Calculated properties

Task: estimate the optB86b-vdW result for ZnAgY4 [P4/mmm] (remark: doubtful: it includes the strain energy of another functional's geometry).
Answer: E_f -0.21 eV per atom

Q: What does HSE06 hybrid DFT give for Au3Ba6SbAs2 [Immm]?
A: The modulus of rigidity (Hill average) is 21.34 GPa, the modulus of elasticity (Hill average) is 53.26 GPa, the mixing energy relative to Ba2AuSb and Ba2AuAs in the Fm-3m structure is 0.745 meV/atom, the Poisson's ratio (Voigt–Reuss–Hill average) is 0.248, the polycrystalline longitudinal sound velocity is 2.999 km/s and the v_t (polycrystal) is 1.737 km/s.

Task: estimate the r2SCAN meta-GGA result for a neutral aluminum interstitial (Al(i)) in Al2Zn3O6 [R3m] (44-atom simulation cell).
Answer: maximum host-atom displacement 1.116 Å

Task: estimate the DFT (PBEsol) result for NiHfSi [R-3m] (remark: without LO-TO splitting).
Answer: highest Γ-point phonon frequency 364 cm^-1

Q: What does BEEF-vdW give for GaIn2Sr4(10-11) [R-3m] (t_film = 4.8 Å)?
A: The WF is 2.66 eV.

Task: estimate the HSE06 hybrid DFT result for GaNiCoTi [F-43m].
Answer: magnetization M 0.50 Bohr magnetons per atom

Q: What does r2SCAN meta-GGA give for a boron substitutional on nitrogen (B(N)) in delta′-NbN [P63/mmc] (1 of 18 replaced)?
A: The DOS near E_F (about ±0.4 eV) is 0.256 states/eV per atom.

Task: estimate the SOGGA11 result for a neutral bismuth-on-calcium antisite (Bi(Ca)) in BiCuCa [P31m] (27-atom supercell, elemental reference states) (remark: doubtful: it includes the strain energy of another functional's geometry).
Answer: formation energy E_f 3.19 eV

Q: What does r2SCAN+D4 give for Al3Cu2Ag3 [P3m1]?
A: The DOS near E_F (about ±0.2 eV) is 0.290 states/eV per atom.

Task: estimate the PET-MAD-S 1.6 (machine-learned potential) result for Ir2LaMgGe2 [P-3m1].
Answer: lowest ω_opt(Γ) (< 0 if imaginary) 82.72 cm^-1

Q: What does r2SCAN meta-GGA give for Co2C [Pnnm]?
A: The lattice parameter a is 4.320 Å, the lattice parameter b is 4.323 Å and the c-axis length is 2.851 Å.
When it is measured, a = 4.465 Å (powder, on the paper's own axes).

Task: estimate the MACE-MPA-0 (machine-learned potential) result for AgPtY(010) [Cmcm] (t_film = 19.0 Å).
Answer: E_surf 1.29 J/m^2

Q: What does HSE06 hybrid DFT give for Zn2AuSrGe [Fmm2]?
A: The volume per atom is 20.9 Å³ per atom.

Task: estimate the DFT (PBEsol) result for an antimony substitutional on tellurium (Sb(Te)) in Pb3S2Te [P-1] (1 of 4 replaced) (remark: doubtful).
Answer: substitution energy E_sub 1.29 eV

Task: estimate the r2SCAN meta-GGA result for Au2La [Imma].
Answer: E_f -0.89 eV per atom

Task: estimate the HSE06 hybrid DFT result for the (110) surface of Pt5Al [P4/mmm] (3.9 Å film).
Answer: computed VBM–CBM gap 0.00 eV